First-principles data

Q: What does derived from a search for surface states (r²SCAN) give for ordered Mg₀.₂₅Cd₀.₂₅Zn₀.₅BeTe₂ [P1] (remark: may differ on a face or cut of like energy)?
A: The semilocal Eg(surface)/Eg(bulk) is 100 %.

Task: estimate the DFT-HSE06 result for WSi₇Se₈S₇F [P1].
Answer: calculated band gap Eg 1.99 eV

Q: What does DFT-HSE06 give for BaO [Cmcm]?
A: The calculated direct gap Eg^dir is 4.18 eV.
In the lab, BaO (NaCl type, Fm-3m) shows a smallest direct gap of 3.98 eV (single crystal, 2 K, direct gap at X point).

Q: What does DFT-r2SCAN give for ordered Cs₂Li₂CuGaSe₂.₅S₁.₅(001) surface [P2] (remark: may be polar)?
A: The γ_surf is 0.85 J/m2.

Task: estimate the DFT-r2SCAN result for Hg₂V₉B₁₆ [Immm].
Answer: ρ 7.07 g/cm^3, decomposition energy ΔEd (compound minus competing phases) 85 meV/atom, cohesive energy (E_coh) 5.92 eV/atom and density of states at the Fermi energy 0.41 per eV per atom

Task: estimate the DFT-r2SCAN result for Zr₈Sc₄N₁₅ [C2/m].
Answer: formation energy per atom -1.82 eV/atom

Q: What does DFT-HSE06 give for ordered Ba₀.₅Sr₀.₅Be₂N₂ [P4/nbm]?
A: The formation energy per atom is -1.07 eV/atom.

Q: What does a learned potential, on a structure that the potential relaxed and DFT didn't give for InZn₂Pd₂ [P4/mbm]?
A: The volume after relaxation with a machine-learning interatomic potential instead of DFT is 15.89 Å³ per atom, the energy of formation ΔEf from a machine-learned interatomic potential at the geometry optimized with that potential rather than DFT is -0.479 eV/atom and the MLIP energy above competing phases (MLIP-relaxed structure, no DFT relaxation) is 84 meV/atom.

Q: What does r²SCAN+rVV10 give for defect chalcopyrite Ga₂HgS₄?
A: The ρ is 4.97 g/cm^3, the decomposition energy ΔEd (compound minus competing phases) is -26 meV/atom and the cohesive energy (E_coh) is 3.41 eV/atom.
Experiment gives it a density of 5 g/cm³ (defect chalcopyrite).

Q: What does DFT-r2SCAN give for Co₂Y₂O₇ [Fd3̄m]?
A: The decomposition energy ΔEd (compound minus competing phases) is 21 meV/atom.

Task: estimate the HSE06+D3 result for K₂O [R3̄m].
Answer: volume per atom 25.8 Å³ per atom
In the lab, K2O (Fm-3m) shows a volume of 22.22 Å³/atom (diffraction).

Task: estimate the DFT-r2SCAN result for Au₅PtPd₁₄Nb₇ [Cm].
Answer: volume per atom 15.9 Å³ per atom

Q: What does DFT-r2SCAN give for ordered Zr₁.₅Ti₀.₅CN [R3̄m]?
A: The calculated band gap Eg is 0.00 eV.

Task: estimate the DFT-HSE06 result for TaCuO₃ [C2/m].
Answer: calculated band gap Eg 2.88 eV
In experiments on TaCuO3 (R-3c), the band gap is 2.23 eV (powder, diffuse reflectance).

Task: estimate the RPBE result for Ga₂Ta₆Ge₉As(001) surface [C2].
Answer: H adsorption energy (RPBE) -0.12 eV and RPBE adsorption energy of H relative to that of N 0.49 eV

Task: estimate the DFT-r2SCAN result for Au₄Pd₅Sc(151) surface [Cmmm].
Answer: γ_surf 1.26 J/m2

Q: What does HSE06, as a correction to r²SCAN+U+rVV10 give for Mo₂Ni₆Sb₂O₁₇(0001) surface [R32]?
A: The IP_HSE06 is 9.40 eV and the electron affinity χ of the lowest-energy surface calculated with HSE06 is 6.37 eV.

Task: estimate the HSE06+D3 result for ordered MgSe₀.₂S₀.₈ [R3m].
Answer: volume per atom 17.3 Å³ per atom

Task: estimate the DFT-r2SCAN result for Al₂Te₃(100) surface [Cmc2₁].
Answer: γ_surf 0.22 J/m2

Q: What does DFT-r2SCAN give for Ga₂Ta₈CsSb₄(001) surface [P4/mmm]?
A: The γ_surf is 0.25 J/m2.

Q: What does r²SCANh give for Ir₁₅La₁₆SbO₄₈ [P1̄]?
A: The magnetic moment is 0.00 μB per atom.

Q: What does r²SCAN+rVV10 give for PdSnTe3 [R-3m]?
A: The exfoliation energy excluding the vdW contribution is 14.3 meV/Å^2.

Task: estimate the G0W0 from r²SCAN (with r²SCAN's spin-orbit coupling added) result for Cd₃Cs₂S₄ [Ibam].
Answer: calculated direct QP gap (G₀W₀+SOC) 3.52 eV and calculated difference between the direct and fundamental band gaps (G0W0+SOC) 0.00 eV

Task: estimate the r²SCANh result for a neutral vacant selenium site in AlSr₃LiSb₂Se₂ [P2/m] (Se-rich).
Answer: ΔEf 5.24 eV

Q: What does DFT-HSE06 give for SnLa₂S₅ [Pbam]?
A: The calculated band gap Eg is 0.58 eV.

Q: What does DFT-HSE06 give for Ga₃Mg [I4̄2d]?
A: The calculated band gap Eg is 0.00 eV.

Task: estimate the DFT-HSE06 result for chalcopyrite AlCuS₂.
Answer: volume per atom 18.7 Å³ per atom
When it is measured, the volume is 18.57 Å³/atom (diffraction).

Task: estimate the r²SCAN with the RPA's correction result for NiAs-type BiPt.
Answer: average vacancy-set energy with RPA correction 1.36 eV

Q: What does DFT-HSE06 give for TiAl₂La₂BaO₉ [P3c1]?
A: The calculated direct gap Eg^dir is 4.75 eV and the calculated energy gap including spin-orbit interaction is 4.69 eV.

Q: What does r²SCAN+rVV10 give for SrHf(BO3)2 [R-3]?
A: The formation energy per atom is -3.24 eV/atom.

Q: What does r²SCANh give for GaBe₈Zn₃Te₁₂ [P1]?
A: The formation energy per atom is -0.47 eV/atom.

Task: estimate the r²SCAN+rVV10 result for RuP₄O₁₁ [P2₁/c].
Answer: magnetic moment 0.00 μB per atom